Computed values

When sulfur on the nitrogen site (SN) (site 3 of 4) in InScN2 (P2/m) (1 in 12) is calculated with GGA-PBEsol, the substitution energy is 1.61 eV. We ran r²SCAN+SOC on a neutral Sb interstitial in Ga3Sb2As (Imm2) (30-atom cell, from the pure elements) (remark: doubtful: it includes the strain energy of another functional's geometry) and found that its defect formation energy is 3.42 eV. When a neutral Ta vacancy (10-fold site) in Ta3TiSi8 (C222) (24-atom cell) is calculated with GGA-PBEsol, the density of states within about 0.4 eV of the Fermi level is 0.280 states/eV per atom. When the CuAl(001) surface (Pmmn) (10.3 Å film) is calculated with PBE+D3(BJ), the density of states within about 0.2 eV of the Fermi level is 0.358 states/eV per atom. We ran r²SCAN+rVV10 on MoTaS2Se2 (P3m1) (under -1.5% of biaxial strain in the (0001) plane) (remark: doubtful: the average over energy may be far from the value at the Fermi level itself, and can even change the other way) and found that its density of states within about 0.4 eV of the Fermi level is 0.337 states/eV per atom. We ran r²SCAN on SnCuO2 (P4mm) (remark: doubtful: it includes the strain energy of another functional's geometry) and found that its energy of formation is -0.94 eV per atom. When Al2GaAs2Sb (Imm2) is calculated with PBE0@PBE, the calculated band gap is 2.30 eV. We ran HSE06@PBE on a freestanding sheet of As4S3Se3 (Cm) (2 layers) and found that its calculated smallest direct gap is 1.401 eV. When the (10-10) surface of cadmoselite (CdSe) (7.6 Å film) is calculated with PET-MAD-S 1.6 (machine-learned potential), the surface energy is 0.32 J/m². We ran PET-OMat-S (machine-learned potential) on a neutral missing sulfur atom (VS) (next to 4 Zn) in Zn2HgCdS4 (P3m1) (32-atom cell, from the pure elements) and found that its defect formation energy is 3.41 eV. When a neutral missing antimony atom (VSb) (site 1 of 2) in AlAuSb4O12 (P2/m) (36-atom cell) is calculated with GGA-PBE, the density of states within about 0.4 eV of the Fermi level is 0.185 states/eV per atom. When the orthorhombic NiTiSi(010) surface (3.7 Å film) is calculated with SevenNet-0 (machine-learned potential), the surface energy is 1.85 J/m². We ran GGA-PBEsol on the (110) surface of chalcopyrite CuAlS2 (I-42d) (3.8 Å film) and found that its calculated band gap is 2.60 eV. In experiments on bulk CuAlS2 (I-42d), the band gap is 3.45 eV. We ran GGA-PBE on a neutral Sb vacancy in CuAu-ordered Ga2SbAs (P-4m2) (32-atom cell) and found that its calculated gap between filled and empty levels is 0.000 eV. When AlTaTiC (P-3m1) is calculated with GGA-PBE, the lattice constant a is 3.079 Å and the lattice constant c is 13.86 Å. When AlIn3P2As2 (Fmm2) is calculated with GGA-PBEsol, the energy of formation is -0.27 eV per atom. We ran PBE+D3(BJ) on SnMo2WTe8 (Pm) and found that its density of states within about 0.4 eV of the Fermi level is 0.459 states/eV per atom. When the (010) surface of SnGeTe2 (Cm) (6.4 Å film) is calculated with HSE, the calculated band gap is 0.58 eV. We ran PBEsol+D3(BJ) on iodine on the selenium site (ISe) (site 1 of 3) in GaIn3TeSe3 (P3m1) (1 in 12) (remark: doubtful: it includes the strain energy of another functional's geometry) and found that its substitution energy is 0.29 eV. When the ZnSiN2(11-20) surface (P3m1) (6.1 Å film) is calculated with GGA-PBE, the mean distance to the nearest neighbour is 1.763 Å, the distance between the film's outermost nuclei is 5.187 Å and the shortest distance between two atoms is 1.643 Å. When the RuPbO4(100) surface (P-42_1m) (4.7 Å film) is calculated with DFT-LDA, the ionization potential is 5.71 eV. We ran GGA-PBE on Al8In2P5Sb2As3 (Cm) and found that its volume is 24.3 Å³ per atom. We ran GGA-PBEsol on a freestanding sheet of SnGeC2 and found that its ionization potential is 4.75 eV. We ran SevenNet-0 (machine-learned potential) on Li4H8O4BrCl3 (Pm) and found that its energy of formation is -1.39 eV per atom. We ran GGA-PBEsol on NaK3Te2O6 (P-3) and found that its calculated band gap is 3.52 eV. We ran GGA-PBEsol on the Ta2O5(110) surface (Cmmm) (11.1 Å film) and found that its mean distance to the nearest neighbour is 1.895 Å and its distance between the film's outermost nuclei is 9.509 Å. When the rock-salt InN(001) surface (4.7 Å film) is calculated with GGA-PBE (remark: doubtful), the density of states within about 0.2 eV of the Fermi level is 0.114 states/eV per atom. When the NbLaO4(001) surface (I4_1/a) (8.8 Å film) is calculated with GGA-PBEsol, the ionization potential is 6.70 eV. When a (10-10)-oriented slab of Pd (about 9 Å thick, with Cu for the outermost Pd) is calculated with r²SCAN, the density of states within about 0.2 eV of the Fermi level is 0.646 states/eV per atom. We ran GGA-PBE on RbNiCl3 (P63/mmc) and found that its shear modulus (Hill average) is 4.43 GPa, its Young's modulus (Hill average) is 12.17 GPa, its elastic constant C11 is 27.13 GPa, its elastic constant C12 is 9.61 GPa, its elastic constant C13 is 6.54 GPa and its elastic constant C33 is 49.76 GPa. As measured, it has a C11 of 37.1 GPa (295 K, Brillouin scattering) and a C33 of 54.2 GPa (at room temperature, by Brillouin scattering). When boron on the carbon site (BC) (site 7 of 7) in Si8C7Ge (Pm) (7.14% B) is calculated with LAK, the density of states within about 0.4 eV of the Fermi level is 0.023 states/eV per atom. When nitrogen on the oxygen site (NO) (next to 1 Ge and 2 Si) in GeSiO4 (Cmmm) (under +2% of biaxial strain in the (001) plane ({001} on the underlying tetragonal axes), 12.5% N) is calculated with GGA-PBEsol, the net spin moment of the cell is 1 μB.